| compound | space group | system | theory | remark | result | experiment |
|---|---|---|---|---|---|---|
| HgZn3Se4 | P3m1 | - | PBE+D3 | doubtful: the gap is so narrow that the bands may be inverted | direction-averaged hole mass mh (harmonic mean) 0.140 m0 | - |
| tetragonal Al1 Ga1 N3 Sc1 | I4mm, no. 107 | - | GGA-PBE | doubtful | effective mass of electrons 0.28 m0 | - |
| orthorhombic Mo1 Ru2 Si6 | Immm, no. 71 | - | PET-OMat-S (machine-learned potential) | - | heat of formation -0.3 eV per atom | - |
| Sc4In3N7 | C2/m | +2% uniaxial strain along [010] | GGA-PBE | - | direction-averaged hole mass mh (harmonic mean) 0.466 m0; strain energy Es 3.217 meV atom⁻¹; axial stress under uniaxial loading (tensile positive) 4.107 GPa | - |
| tetragonal Mo1 O9 Re2 | P4/mmm, no. 123 | - | PET-OMat-S (machine-learned potential) | - | elastic stiffness c44 73.83 GPa | - |
| monoclinic ordered Ba0.5Sr0.5TiO3 | Cm, no. 8 | - | GGA-PBEsol | - | shortest Sr nearest-neighbour distance 2.667 Å; distance from strontium to the furthest atom in its first coordination sphere 2.896 Å | - |
| monoclinic Mo3 S7 Se1 V1 | Cm, no. 8 | - | PBE+D3(BJ) | - | shortest Mo nearest-neighbour distance 2.386 Å; distance from molybdenum to the furthest atom in its first coordination sphere 2.515 Å | - |
| trigonal As1 Ga1 N1 Sc1 | P3m1, no. 156 | - | GGA-PBEsol | - | direction-averaged hole mass mh (harmonic mean) 0.213 m0 | - |
| tetragonal ordered AlP0.25As0.5Sb0.25 | I-42m, no. 121 | - | PET-OMAD-S (machine-learned potential) | - | incompressibility 66 GPa | - |
| hexagonal C2 N3 Nb4 Zr1 | P-6m2, no. 187 | - | GGA-PBEsol | - | density of states N(E) averaged over approximately EF ± 0.2 eV 0.537 states/eV per atom | - |
| Pb2Si6C7Ge | P3m1 | -1.2% biaxial strain in the (0001) plane | rev-vdW-DF2 | - | a 3.180 Å; c-axis lattice parameter 24.76 Å; theoretical density 5.664 g/cm³; mean nearest-neighbour (NN) spacing 1.984 Å; shortest C nearest-neighbour distance 1.843 Å; distance from carbon to the furthest atom in its first coordination sphere 2.324 Å | - |
| cubic Al6 Mg4 O12 S1 | I-43m, no. 217 | on the lattice of Cd4Al6O12S | GGA-PBE | doubtful | direction-averaged hole mass mh (harmonic mean) 7.888 m0 | - |
| SnMoS2Se2 | P3m1 | +0.75% biaxial strain in the (0001) plane | rVV10 | - | density of states N(E) averaged over approximately EF ± 0.4 eV 0.285 states/eV per atom; strain energy Es 1.177 meV atom⁻¹; ⟨σ∥⟩ (tension positive) 1.074 GPa | - |
| monoclinic Al1 As3 In2 | Pm, no. 6 | - | MACE-MPA-0 (machine-learned potential) | - | min. optical phonon freq. at Γ (imag. as negative) 43.00 cm⁻¹ | - |
| cubic ordered CaZr0.5Ti0.5O3 | Fm-3m, no. 225 | - | LAK | - | volume 13 Å^3/atom | - |
| monoclinic N7 Sc4 Y3 | C2/m, no. 12 | C2/m order with 48% unlike pairs | PET-OMAD-S (machine-learned potential) | - | incompressibility 176 GPa | - |
| trigonal C1 Ge1 Si4 | P3m1, no. 156 | -1% biaxial strain in the (0001) plane | GGA-PBEsol | - | density of states N(E) averaged over approximately EF ± 0.2 eV 0.159 states/eV per atom; strain energy Es 2.077 meV atom⁻¹; ⟨σ∥⟩ (tension positive) -1.829 GPa | - |
| cubic Ac2 Sn1 Zn1 | Fm-3m, no. 225 | - | LDA | - | density of states N(E) averaged over approximately EF ± 0.2 eV 0.855 states/eV per atom; Fermi velocity averaged over the Fermi surface 3.733 10⁵ m/s | - |
| Co2B | I4/mcm | - | LDA | - | density of states N(E) averaged over approximately EF ± 0.2 eV 1.103 states/eV per atom; spin polarization ratio near the Fermi energy -48.09 %; maximum atom-resolved spin moment 0.833 μB | ordered moment = 0.764 μB (for Co, saturation magnetization) |
| TiZrTe4 | P2/m | - | r²SCAN | doubtful | density of states N(E) averaged over approximately EF ± 0.2 eV 0.313 states/eV per atom | - |
| Li2TaNbO6 | R-3 | -3.6% uniaxial strain along [0001], other dimensions held | LDA | - | computed smallest direct gap 2.879 eV | - |
| hexagonal Ag1 Au2 Bi1 | P-6m2, no. 187 | on the lattice of Au2AgSn | r²SCAN | - | density of states N(E) averaged over approximately EF ± 0.2 eV 0.381 states/eV per atom; Fermi velocity averaged over the Fermi surface 9.174 10⁵ m/s | - |
| YCrO3 | R-3c | - | HSE | - | computed smallest direct gap 4.576 eV; maximum atom-resolved spin moment 2.831 μB | YCrO3 (orthorhombic perovskite, Pnma): ordered moment = 3 μB (for Cr, neutron diffraction) |
| colquiriite-type LiCaGaF6 | - | - | LDA | doubtful: it includes the strain energy of another functional's geometry | heat of formation -3.4 eV per atom | - |
| trigonal ordered Ta0.5Nb0.5N | P3m1, no. 156 | - | MACE-MPA-0 (machine-learned potential) | without LO-TO splitting | highest phonon wavenumber at q = 0 (without LO–TO splitting) 480 cm⁻¹ | - |
| tetragonal molybdenum(IV) oxide | - | - | GGA-PBE | - | net magnetic moment μ 0.7 Bohr magnetons per atom | - |
| wurtzite aluminium antimonide | - | - | LDA | - | computed energy gap 0.9 eV | AlSb (zincblende, F-43m): band gap = 1.58 eV (300 K) |
| tetragonal Pb2 S3 Sn1 | I4/mmm, no. 139 | -1.5% uniaxial strain along [001] | SCAN | doubtful: the gap is so narrow that the bands may be crossed or inverted | computed smallest direct gap 0.073 eV | - |
| monoclinic Al1 B1 N1 P1 | Cm, no. 8 | - | r2SCAN+rVV10 | - | a 15.69 Å; lattice parameter b 2.917 Å; c-axis lattice parameter 4.435 Å; theoretical density 2.711 g/cm³; mean nearest-neighbour (NN) spacing 1.727 Å; interaxial angle β in the conventional cell 92.55 ° | - |
| theta-aluminum(III) oxide | - | +1.2% uniaxial strain along [001] | MACE-MPA-0 (machine-learned potential) | - | strain energy Es 1.283 meV atom⁻¹; axial stress under uniaxial loading (tensile positive) 3.505 GPa | - |
| monoclinic Al1 N6 Sc4 Y1 | Pm, no. 6 | - | TPSS | - | computed smallest direct gap 0.228 eV | - |
| orthorhombic ordered MnSe0.75Te0.25 | Pmm2, no. 25 | -3.6% uniaxial strain along [100], other dimensions held | r2SCANh | - | net magnetic moment μ 0.0 Bohr magnetons per atom | - |